First-principles data

gamma-gallium selenide (R3m), +3% shear strain between [11-20] and [1-100] | HISS | calculated direct band gap: 2.271 eV; vs experimental value: unstrained GaSe (R3m): band gap 2.0 eV
ScInN2 (R-3m), +0.8% biaxial strain in the (0001) plane | LDA | calculated direct band gap: 2.313 eV